First-principles data

[GGA-PBE] Nb in Im-3m: mean density of states in a window of roughly ±0.4 eV centred on EF = 1.401 states/eV per atom, ħω_p (directional average) = 9.079 eV, ρ × λ (directional average) = 3.956 10⁻¹⁶ Ω m² [measured: plasma energy 7.91 eV (from infrared Drude fit, optical), product of resistivity and mean free path 3.7 10⁻¹⁶ Ω m² (the empirical constant of Goodman and Kuhn)]
[AM05] NaCl-type SnAs (remark: doubtful): mean density of states in a window of roughly ±0.4 eV centred on EF = 0.341 states/eV per atom
[GGA-PBEsol] Zr4CN3 in Pm-3m, #221: mean density of states in a window of roughly ±0.4 eV centred on EF = 0.285 states/eV per atom, G_VRH = 169.8 GPa, Hill Young's modulus EH = 419.0 GPa, maximum phonon frequency at Γ (simulation cell) = 549.0 1/cm, enthalpy of mixing ΔH_mix from the Fm-3m end members ZrC and ZrN = -33.51 meV per atom, Voigt-Reuss-Hill Poisson ratio ν_VRH = 0.234
[GGA-PBE] Ta2AlB6 in R-3m, #166: mean density of states in a window of roughly ±0.4 eV centred on EF = 0.276 states/eV per atom
[LDA] CdPb3 in Pm-3m (remark: doubtful): mean density of states in a window of roughly ±0.4 eV centred on EF = 0.510 states/eV per atom
[r²SCAN] Co2HfSi2 in I4/mmm, #139: mean density of states in a window of roughly ±0.4 eV centred on EF = 0.473 states/eV per atom
[r²SCAN] Rh: mean density of states in a window of roughly ±0.4 eV centred on EF = 1.291 states/eV per atom
[GGA-PBEsol] L12 LaSn3: mean density of states in a window of roughly ±0.4 eV centred on EF = 0.557 states/eV per atom, G_VRH = 32.80 GPa, Hill Young's modulus EH = 83.99 GPa, c11 = 93.90 GPa, c12 = 48.57 GPa, c44 = 42.03 GPa [measured: Young's modulus 64 GPa (nanoindentation), C11 70.5 GPa (295 K, inelastic neutron scattering), C12 42 GPa (295 K, inelastic neutron scattering), C44 33.5 GPa (295 K, inelastic neutron scattering)]
[r²SCAN] ScCo2Si2 in I4/mmm, #139: mean density of states in a window of roughly ±0.4 eV centred on EF = 0.458 states/eV per atom
[GGA-PBEsol] ordered ScSe0.25S0.75 in Pm-3m, #221: mean density of states in a window of roughly ±0.4 eV centred on EF = 0.511 states/eV per atom, maximum phonon frequency at Γ (simulation cell) = 309.2 1/cm, enthalpy of mixing ΔH_mix from the Fm-3m end members ScS and ScSe = 22.53 meV per atom
[GGA-PBE] B2 IrAl (remark: doubtful): mean density of states in a window of roughly ±0.4 eV centred on EF = 0.263 states/eV per atom
[GGA-PBE] TiNbC2 in P4/nmm, #129, 2 + 2 superlattice: mean density of states in a window of roughly ±0.4 eV centred on EF = 0.297 states/eV per atom
[LDA] AlAg in P4/mmm, #123: mean density of states in a window of roughly ±0.4 eV centred on EF = 0.358 states/eV per atom, mixing energy relative to Al and Ag in the Fm-3m structure = -51.88 meV per atom
[GGA-PBE] cubic LuH2 (remark: doubtful): mean density of states in a window of roughly ±0.4 eV centred on EF = 0.181 states/eV per atom
[GGA-PBE] HfNbC2 in P4/mmm, #123, 1 + 1 superlattice: mean density of states in a window of roughly ±0.4 eV centred on EF = 0.288 states/eV per atom
[GGA-PBEsol] Cu3Ir in Pm-3m: mean density of states in a window of roughly ±0.4 eV centred on EF = 0.710 states/eV per atom, G_VRH = 65.89 GPa, Hill Young's modulus EH = 179.9 GPa, maximum phonon frequency at Γ (simulation cell) = 252.9 1/cm, mixing energy relative to Ir and Cu in the Fm-3m structure = 122.2 meV per atom, Voigt-Reuss-Hill Poisson ratio ν_VRH = 0.366
[LDA+SOC] B2 ScCu: mean density of states in a window of roughly ±0.4 eV centred on EF = 0.874 states/eV per atom
[GGA-PBEsol] La4P3Te in Pm-3m, #221: mean density of states in a window of roughly ±0.4 eV centred on EF = 0.256 states/eV per atom, G_VRH = 42.86 GPa, Hill Young's modulus EH = 108.1 GPa, maximum phonon frequency at Γ (simulation cell) = 212.5 1/cm, enthalpy of mixing ΔH_mix from the Fm-3m end members LaTe and LaP = 28.21 meV per atom, Voigt-Reuss-Hill Poisson ratio ν_VRH = 0.261
[WC] rock-salt InN (remark: doubtful): mean density of states in a window of roughly ±0.4 eV centred on EF = 0.029 states/eV per atom
[GGA-PBEsol] ordered Hf0.5Ti0.5B2 in Pmmm, #47: mean density of states in a window of roughly ±0.4 eV centred on EF = 0.119 states/eV per atom, G_VRH = 257.9 GPa, Hill Young's modulus EH = 583.3 GPa, maximum phonon frequency at Γ (simulation cell) = 914.0 1/cm, enthalpy of mixing ΔH_mix from the P6/mmm end members TiB2 and HfB2 = 24.98 meV per atom, Voigt-Reuss-Hill Poisson ratio ν_VRH = 0.131
[optB88-vdW] KBa3 in Fm-3m: mean density of states in a window of roughly ±0.4 eV centred on EF = 1.418 states/eV per atom, mixing energy relative to K and Ba in the Im-3m structure = 78.40 meV per atom
[GGA-PBE] 9R Li in R-3m: mean density of states in a window of roughly ±0.4 eV centred on EF = 0.472 states/eV per atom, energy relative to the body-centred cubic (bcc) structure = -1.09 meV per atom
[LDA] LaYRu6B4 in P6/mmm, #191: mean density of states in a window of roughly ±0.4 eV centred on EF = 0.712 states/eV per atom, enthalpy of mixing ΔH_mix from the P6/mmm end members YRu3B2 and LaRu3B2 = 10.98 meV per atom
[GFN1-xTB (tight binding)] TiSe2 in Pbcn (remark: doubtful: it relaxed to a cell whose proportions differ from the given one's by over 8%): mean density of states in a window of roughly ±0.4 eV centred on EF = 1.704 states/eV per atom